According to r2SCAN, Hf2ZrTiO8 (space group I-42m) (-1% uniaxial strain along [110]) has a lattice constant a of 5.013 Å, a lattice constant c of 10.41 Å, a density of 7.926 g/cm³, a mean distance to the nearest neighbour of 1.971 Å, a shortest distance from Ti to its first shell of neighbours of 1.848 Å and a longest distance from Ti to its first shell of neighbours of 1.869 Å.

According to PBE, NaLiPNbS6 (space group R3, No. 146) has a lattice constant a of 6.421 Å, a lattice constant c of 20.57 Å, a density of 2.349 g/cm³ and a mean distance to the nearest neighbour of 2.207 Å.

According to PBEsol, TlGaTi2S6 (space group Pmm2) (-1.5% uniaxial strain along [100]) has a lattice constant a of 4.712 Å, a lattice constant b of 9.370 Å, a lattice constant c of 5.233 Å, a density of 4.040 g/cm³, a mean distance to the nearest neighbour of 2.325 Å and a shortest distance from Ti to its first shell of neighbours of 2.123 Å.

At the PBEsol level, TiPtSi (space group Pnma, No. 62) (-2% biaxial strain in the (010) plane) shows a lattice constant a of 6.176 Å, a lattice constant b of 3.854 Å, a lattice constant c of 7.179 Å, a density of 10.54 g/cm³, a mean distance to the nearest neighbour of 2.429 Å and a shortest distance from Si to its first shell of neighbours of 2.355 Å. In experiments on TiPtSi (Pnma), a = 6.336, b = 3.802, c = 7.337 Å (powder XRD, on the paper's own axes).

At the PBE level, HfZr2TiO8 (space group Cmmm, No. 65) shows a lattice constant a of 6.812 Å, a lattice constant b of 6.842 Å, a lattice constant c of 6.372 Å, a density of 6.002 g/cm³ and a mean distance to the nearest neighbour of 2.036 Å.

According to r2SCAN, Cr3Si (space group Pm-3n) has a lattice constant a of 4.472 Å, a density of 6.833 g/cm³, a mean distance to the nearest neighbour of 2.302 Å, a shortest distance from Cr to its first shell of neighbours of 2.236 Å and a longest distance from Cr to its first shell of neighbours of 2.739 Å. As measured, it has a = 4.56 Å (cubic) and a density of 6.45 g/cm³.

According to PBEsol, Hf2TiO6 (space group Immm, No. 71) (at 8 GPa) has a lattice constant a of 3.493 Å, a lattice constant b of 4.916 Å, a lattice constant c of 10.37 Å, a density of 9.344 g/cm³, a mean distance to the nearest neighbour of 2.092 Å and a shortest distance from Ti to its first shell of neighbours of 2.070 Å.

According to PBEsol, D022 TiAl3 has a lattice constant a of 3.821 Å, a lattice constant c of 8.552 Å, a density of 3.427 g/cm³, a mean distance to the nearest neighbour of 2.702 Å, a shortest distance from Al to its first shell of neighbours of 2.702 Å and a longest distance from Al to its first shell of neighbours of 2.867 Å. Experiment gives it a = 3.848, c = 8.596 Å and a density of 3.45 g/cm³ (D0_22).

According to PBEsol, K2Na2OI2 (space group I4/mmm, No. 139) (at 4 GPa) has a lattice constant a of 4.918 Å, a lattice constant c of 15.03 Å, a density of 3.599 g/cm³, a mean distance to the nearest neighbour of 2.482 Å, a shortest distance from I to its first shell of neighbours of 2.935 Å and a longest distance from I to its first shell of neighbours of 2.935 Å.

According to r2SCAN, cubic perovskite CsCaF3 (space group Pm-3m) has a lattice constant a of 4.526 Å, a density of 4.120 g/cm³ and a mean distance to the nearest neighbour of 2.450 Å. In experiments on it, a = 4.522 Å (perovskite).

According to PBEsol, CSi3 (space group P3m1, No. 156) (+2.4% uniaxial strain along [0001]) has a lattice constant a of 3.316 Å, a lattice constant c of 6.067 Å, a density of 2.766 g/cm³, a mean distance to the nearest neighbour of 2.027 Å, a shortest distance from Si to its first shell of neighbours of 1.926 Å and a longest distance from Si to its first shell of neighbours of 2.379 Å.

At the PBE level, Fe3Al7Ge3 (space group P63/mmc) shows a lattice constant a of 7.521 Å and a lattice constant c of 7.642 Å.

According to PBEsol, Ag3Cu3Al2 (space group R-3m, No. 166) (-1.2% biaxial strain in the (0001) plane) has a lattice constant a of 4.252 Å, a lattice constant c of 21.39 Å, a density of 8.453 g/cm³, a mean distance to the nearest neighbour of 2.563 Å, a shortest distance from Cu to its first shell of neighbours of 2.528 Å and a longest distance from Cu to its first shell of neighbours of 3.191 Å.

According to PBEsol, smithsonite (ZnCO3) (space group R-3c, No. 167) (at 15 GPa) has a lattice constant a of 4.580 Å, a lattice constant c of 14.03 Å, a density of 4.900 g/cm³, a mean distance to the nearest neighbour of 1.433 Å, a shortest distance from Zn to its first shell of neighbours of 2.032 Å and a longest distance from Zn to its first shell of neighbours of 2.032 Å. When ZnCO3 (smithsonite, R-3c) at ambient pressure is measured, a = 4.66, c = 14.99 Å and the density is 4.3 g/cm³ (single crystal, specific gravity).

According to PBE, Pd2SeTe (space group P-6m2, No. 187) (+1% biaxial strain in the (0001) plane) has a lattice constant a of 4.102 Å, a lattice constant c of 5.666 Å, a density of 8.434 g/cm³, a mean distance to the nearest neighbour of 2.755 Å, a shortest distance from Pd to its first shell of neighbours of 2.750 Å and a longest distance from Pd to its first shell of neighbours of 2.871 Å.

At the PBE level, CsRbFCl (space group P4mm, No. 99) (+1.5% uniaxial strain along [110]) shows a lattice constant a of 4.496 Å, a lattice constant c of 7.107 Å, a density of 3.154 g/cm³, a mean distance to the nearest neighbour of 2.943 Å, a shortest distance from Rb to its first shell of neighbours of 2.698 Å and a longest distance from Rb to its first shell of neighbours of 2.698 Å.

At the PBE level, Zn6GaAl3O12 (space group Cm, No. 8) shows a lattice constant a of 28.05 Å, a lattice constant b of 3.164 Å, a lattice constant c of 5.480 Å, a density of 5.029 g/cm³, a mean distance to the nearest neighbour of 1.949 Å and a β of the conventional cell of 93.73 °.

According to r2SCAN+D3(BJ), NbMoSe4 (space group Cm, No. 8) (-1.5% uniaxial strain along [100]) has a lattice constant a of 12.61 Å, a lattice constant b of 3.392 Å, a lattice constant c of 5.879 Å, a density of 6.741 g/cm³, a mean distance to the nearest neighbour of 2.544 Å and a shortest distance from Nb to its first shell of neighbours of 2.565 Å.

At the LDA level, In3P2As (space group P3m1) shows a lattice constant a of 4.154 Å, a lattice constant c of 20.50 Å, a density of 5.219 g/cm³, a mean distance to the nearest neighbour of 2.542 Å, a shortest distance from In to its first shell of neighbours of 2.526 Å and a longest distance from In to its first shell of neighbours of 2.610 Å.

At the PBE+D3(BJ) level, BiSb3Se4Te2 (space group Pm, No. 6) (+3% biaxial strain in the (001) plane) shows a lattice constant a of 7.381 Å, a lattice constant b of 4.252 Å, a lattice constant c of 9.579 Å, a density of 6.542 g/cm³, a mean distance to the nearest neighbour of 2.866 Å and a shortest distance from Se to its first shell of neighbours of 2.737 Å.

At the PBEsol level, a 2D sheet of CuTe shows a lattice constant a of 3.167 Å, a lattice constant b of 3.950 Å, a mean distance to the nearest neighbour of 2.574 Å and a height between the outermost atoms of 3.837 Å.

According to PBE, PdAu6AgIn2 (space group P3m1, No. 156) (remark: doubtful: the k-mesh, or the interpolation on it, may be too coarse) has a lattice constant a of 4.563 Å and a lattice constant c of 11.47 Å.

According to rev-vdW-DF2, Si4C3Ge (space group Pmm2, No. 25) (at 8 GPa) has a lattice constant a of 2.763 Å, a lattice constant b of 2.972 Å, a lattice constant c of 12.26 Å, a density of 3.645 g/cm³, a mean distance to the nearest neighbour of 1.941 Å and a shortest distance from Si to its first shell of neighbours of 1.805 Å.

According to PBE, TbN (space group Fm-3m) (+0.8% uniaxial strain along [111]) has a lattice constant a of 4.916 Å, a density of 9.667 g/cm³, a mean distance to the nearest neighbour of 2.458 Å, a shortest distance from Tb to its first shell of neighbours of 2.458 Å, a longest distance from Tb to its first shell of neighbours of 2.458 Å and a mean transverse strain of -0.153 %. Measurements on unstrained TbN (Fm-3m) find a density of 9.566 g/cm³ (X-ray). Measurements on unstrained TbN (NaCl type, Fm-3m) find a = 4.933 Å.

According to PBEsol, Cu6Ir3Pt (space group P-6m2, No. 187) has a lattice constant a of 2.648 Å, a lattice constant c of 21.18 Å, a density of 14.89 g/cm³, a mean distance to the nearest neighbour of 2.560 Å, a shortest distance from Cu to its first shell of neighbours of 2.511 Å and a longest distance from Cu to its first shell of neighbours of 2.648 Å.

According to PBE+U, Zn2VO4 (space group Imma) has a lattice constant a of 6.017 Å, a lattice constant b of 6.032 Å and a lattice constant c of 8.564 Å.

At the PBE level, Pt2PdNiSi4 (space group Pm, No. 6) (+1% uniaxial strain along [001]) shows a lattice constant a of 5.497 Å, a lattice constant b of 3.527 Å, a lattice constant c of 6.015 Å, a density of 9.504 g/cm³, a mean distance to the nearest neighbour of 2.397 Å and a shortest distance from Ni to its first shell of neighbours of 2.367 Å.

According to PBEsol, FePtNi2 (space group Pmma, No. 51) (-2.4% uniaxial strain along [100]) has a lattice constant a of 5.109 Å, a lattice constant b of 3.592 Å, a lattice constant c of 5.162 Å, a density of 12.91 g/cm³, a mean distance to the nearest neighbour of 2.461 Å and a shortest distance from Fe to its first shell of neighbours of 2.396 Å.

According to PBE, SnGeTe2 (space group Pm, No. 6) (+1% biaxial strain in the (001) plane) has a lattice constant a of 4.575 Å, a lattice constant b of 4.407 Å, a lattice constant c of 6.310 Å, a density of 5.835 g/cm³, a mean distance to the nearest neighbour of 2.904 Å and a shortest distance from Ge to its first shell of neighbours of 2.836 Å.

According to LDA, BaSrZr2O6 (space group Amm2) (-1% biaxial strain in the (001) plane) has a lattice constant a of 8.158 Å, a lattice constant b of 5.771 Å, a lattice constant c of 5.901 Å, a density of 6.016 g/cm³, a mean distance to the nearest neighbour of 2.172 Å and a shortest distance from Zr to its first shell of neighbours of 2.023 Å.

At the PBE level, RuRhCo8 (space group P3m1, No. 156) (-2% uniaxial strain along [11-20]) shows a lattice constant a of 2.572 Å, a lattice constant c of 20.35 Å, a density of 9.754 g/cm³, a mean distance to the nearest neighbour of 2.477 Å, a shortest distance from Rh to its first shell of neighbours of 2.519 Å and a longest distance from Rh to its first shell of neighbours of 2.615 Å.

According to PBE, MgZn2O3 (space group P3m1, No. 156) has a lattice constant a of 3.271 Å, a lattice constant c of 7.976 Å, a density of 4.563 g/cm³, a mean distance to the nearest neighbour of 1.995 Å, a shortest distance from O to its first shell of neighbours of 1.986 Å and a longest distance from O to its first shell of neighbours of 2.010 Å.